Computed values

* zinc gold tantalum oxide (Zn$_{7}$AuTa$_{16}$O$_{48}$) [C2/m]: r²SCANh (remark: the magnetic order is undecided) site magnetic moment (max.) 0.53 μ_B, J$_{s}$ 0.01 T
* TiNiRh$_{2}$ intermetallic [Cmcm]: r2SCAN site magnetic moment (max.) 0.67 μ_B, J$_{s}$ 0.22 T, absolute DOS spin polarization at E$_{F}$ 20 %, energy by which FM order is favored over the best competing order 22.4 meV per magnetic atom
* cesium barium zirconium oxide (CsBa$_{6}$Zr$_{7}$O$_{21}$) [R$\bar{3}$]: r2SCAN site magnetic moment (max.) 0.06 μ_B, J$_{s}$ 0.02 T, absolute DOS spin polarization at E$_{F}$ 61 %
* Hg$_{7}$Mg$_{7}$MoS$_{8}$Se$_{8}$Zn [Pm]: r²SCAN+rVV10 site magnetic moment (max.) 2.23 μ_B, J$_{s}$ 0.00 T, absolute DOS spin polarization at E$_{F}$ 0.00 %, energy by which FM order is favored over the best competing order -17 meV per magnetic atom
* Y3NiSi3 [Imm2]: r2SCAN (remark: the magnetic order is undecided) site magnetic moment (max.) 0.11 μ_B, J$_{s}$ 0.06 T, absolute DOS spin polarization at E$_{F}$ 20 %
* nickel niobium oxide (Ni$_{5}$Nb$_{4}$O$_{15}$) [P$\bar{3}$]: HSE06 site magnetic moment (max.) 1.71 μ_B, J$_{s}$ 0.00 T, energy by which FM order is favored over the best competing order -7 meV per magnetic atom
* strontium thorium antimonide (SrTh$_{5}$Sb$_{3}$) [Pm]: r²SCAN+rVV10 site magnetic moment (max.) 0.15 μ_B, J$_{s}$ 0.01 T, absolute DOS spin polarization at E$_{F}$ 3 %, energy by which FM order is favored over the best competing order 30 meV per magnetic atom
* Cr$_{18}$Si$_{5}$O$_{33}$(CH$_{3}$)$_{5}$(BO$_{3}$) [R3]: r²SCAN+U+rVV10 site magnetic moment (max.) 2.39 μ_B, J$_{s}$ 0.00 T, energy by which FM order is favored over the best competing order -84 meV per magnetic atom
* CuN$_{2}$O$_{6}$ [I4$_{1}$/a]: r²SCAN+U+rVV10 site magnetic moment (max.) 0.69 μ_B, J$_{s}$ 0.00 T, energy by which FM order is favored over the best competing order -21 meV per magnetic atom
* L12 TiCo3 [Pm-3m]: PBEsol (remark: the magnetic order is undecided) site magnetic moment (max.) 0.24 μ_B, J$_{s}$ 0.16 T, absolute DOS spin polarization at E$_{F}$ 32 %, energy by which FM order is favored over the best competing order 1 meV per magnetic atom
* CuMgO10Se3Te [#2]: r²SCAN+U+rVV10 site magnetic moment (max.) 0.74 μ_B, J$_{s}$ 0.00 T, energy by which FM order is favored over the best competing order -12 meV per magnetic atom
* nickel rhodium oxide (NiRh$_{3}$O$_{8}$) [Pmmm]: r2SCAN site magnetic moment (max.) 0.85 μ_B, J$_{s}$ 0.02 T, absolute DOS spin polarization at E$_{F}$ 8 %, energy by which FM order is favored over the best competing order -10.4 meV per magnetic atom
* CuAl5O9 [P321]: r2SCAN (remark: the magnetic order is undecided) site magnetic moment (max.) 1.03 μ_B, J$_{s}$ 0.18 T, energy by which FM order is favored over the best competing order 0.0 meV per magnetic atom
* TlCu2O4 [I41/a]: r²SCAN+U+rVV10 site magnetic moment (max.) 0.62 μ_B
* B$_{8}$Cr$_{3}$NiO$_{24}$Ru$_{4}$ [P$\bar{1}$]: r2SCAN (remark: the magnetic order is undecided) site magnetic moment (max.) 2.43 μ_B, J$_{s}$ 0.13 T, absolute DOS spin polarization at E$_{F}$ 89 %, energy by which FM order is favored over the best competing order -16 meV per magnetic atom
* Ni2In-type Co$_{2}$Ge: r2SCAN site magnetic moment (max.) 1.57 μ_B, J$_{s}$ 0.00 T, absolute DOS spin polarization at E$_{F}$ 0.00 %, energy by which FM order is favored over the best competing order -16 meV per magnetic atom
* double perovskite IrNiO$_{6}$Sr$_{2}$ [P2$_{1}$/c]: r²SCAN+U site magnetic moment (max.) 1.70 μ_B, J$_{s}$ 0.00 T, energy by which FM order is favored over the best competing order -15 meV per magnetic atom
* Gd$_{2}$MgO$_{2}$Se$_{2}$ [R$\bar{3}$m]: r2SCAN site magnetic moment (max.) 6.86 μ_B, J$_{s}$ 0.00 T, energy by which FM order is favored over the best competing order -3 meV per magnetic atom
* L21 FeRu$_{2}$Sn: r2SCAN site magnetic moment (max.) 3.35 μ_B, J$_{s}$ 0.86 T, absolute DOS spin polarization at E$_{F}$ 8 % [experimental value: ordered moment 3.16 μB (for Fe, at 15 K, by neutron diffraction, on a powder), saturation moment per atom 0.825 μB (Heusler, 77 K, in a field of 7 kOe)]
* zirconium manganese tin silicide (Zr$_{3}$Mn$_{3}$Sn$_{2}$Si) [P$\bar{6}$2m]: r2SCAN site magnetic moment (max.) 3.53 μ_B, J$_{s}$ 0.59 T, absolute DOS spin polarization at E$_{F}$ 9 %, energy by which FM order is favored over the best competing order 82 meV per magnetic atom
* manganese zirconium nitride (MnZr$_{4}$N$_{5}$) [I4/m]: r2SCAN site magnetic moment (max.) 4.00 μ_B, J$_{s}$ 0.00 T, absolute DOS spin polarization at E$_{F}$ 0.00 %, energy by which FM order is favored over the best competing order -38 meV per magnetic atom
* vanadium oxide (V$_{3}$O$_{7}$) [Pbca]: r²SCAN+U site magnetic moment (max.) 0.74 μ_B, J$_{s}$ 0.00 T, energy by which FM order is favored over the best competing order -5 meV per magnetic atom
* KGd3MgHfO8 [P-421m]: r2SCAN (remark: the magnetic order is undecided) site magnetic moment (max.) 6.82 μ_B, J$_{s}$ 0.00 T, energy by which FM order is favored over the best competing order -2 meV per magnetic atom
* NaY3Sc4Si3Te [P4/nmm]: r2SCAN (remark: the magnetic order is undecided) site magnetic moment (max.) 0.36 μ_B, J$_{s}$ 0.13 T, absolute DOS spin polarization at E$_{F}$ 43 %, energy by which FM order is favored over the best competing order 0.0 meV per magnetic atom